Calculated properties

chalcopyrite AgAlSe2 in I-42d, under 1.5 GPa pressure
functional: DFT-PBEsol
volume: 23.5 Å³ per atom
experiment: AgAlSe2 (I-42d) at ambient pressure: volume = 23.83 Å³/atom (diffraction)

CsTlO2 in R-3m, -1.5% biaxial strain parallel to (0001)
functional: SevenNet-0 (machine-learned potential)
volume: 18.7 Å³ per atom

MgTiF6 in Fm-3m
functional: DFT-HSE06
volume: 14.2 Å³ per atom

CdFCl in R-3m
functional: r2SCAN+D3(BJ)
volume: 18.9 Å³ per atom